Simulation summary

| compound | symmetry | case | method | remark | result | experimental value |
|---|---|---|---|---|---|---|
| CuAlTi2O6 | R3 | - | r2SCAN+D3(BJ) | - | formation energy from the elements -2.8 eV atom⁻¹ | - |
| TiAl | P4/nmm | - | r2SCAN | without LO-TO splitting | highest optical phonon frequency at Γ 293 cm-1 | - |
| α-Zr | - | - | PET-OMAD-S (machine-learned potential) | without LO-TO splitting | highest optical phonon frequency at Γ 162 cm-1 | - |
| rutile TiO2 | P42/mnm, No. 136 | - | LDA | - | theoretical density 4.396 g/cm3; mean nearest-neighbor separation 1.928 angstrom; a-axis lattice constant 4.548 angstrom; lattice parameter c 2.917 angstrom; average nearest-neighbor distance at the 6-coordinate Ti site 1.937 angstrom | density = 4.2 g/cm³ (rutile, specific gravity), a = 4.59 Å (tP6) |
| rhombohedral scandium indium aluminum oxide ScInAl2O6 | R3, No. 146 | - | WC | - | directional harmonic mean hole mass ⟨1/m_h*⟩⁻¹ 2.140 m_e | - |
| orthorhombic Cu2GeSe3 | Imm2, No. 44 | biaxially strained by -1.5% in the (001) plane | LAK | - | calculated band gap E_g 0.0 eV | unstrained Cu2GeSe3 (Imm2): band gap = 0.78 eV (direct) |
| cubic Tm-Y-Ag compound TmYAg2 | Fm-3m, No. 225 | - | PBE | - | DOS within ~0.2 eV of E_F 2.360 states/eV per atom; average v_F 1.591 10⁵ m/s; electron spin polarization in an energy window around E_F -72.73 %; maximum atom-resolved spin moment 1.327 μ_B | - |
| orthorhombic iron germanide FeGe2 | Fmmm, No. 69 | biaxially strained by +2% in the (001) plane | PBE | - | DOS within ~0.4 eV of E_F 0.432 states/eV per atom; maximum atom-resolved spin moment 1.410 μ_B | unstrained FeGe2 (I4/mcm): ordered moment = 1.2 μB (for Fe) |
| bcc Fe | Im-3m, No. 229 | - | PBEsol | - | DOS within ~0.2 eV of E_F 0.945 states/eV per atom; average v_F 4.117 10⁵ m/s; electron spin polarization in an energy window around E_F 45.77 %; VRH shear modulus G 104.7 GPa; VRH Young's modulus 270.8 GPa; c11 318.2 GPa | shear modulus = 81 GPa (industrial pure iron), Young's modulus = 210 GPa (welded), C11 = 242 GPa (bcc, extrapolated to 0 K) |
| trigonal NbSiC2 | P3m1, No. 156 | - | LDA | - | DOS within ~0.2 eV of E_F 0.257 states/eV per atom | - |
| InSc3Al2N6 | Cm | - | PET-MAD-S 1.6 (machine-learned potential) | - | V/N 12 Å³/atom | - |
| tetragonal lanthanum bismuth aluminum oxide LaBiAl2O6 | P4/mmm, No. 123 | - | SevenNet-l3i5+D3(BJ) (machine-learned potential) | without LO-TO splitting | highest optical phonon frequency at Γ 704 cm-1 | - |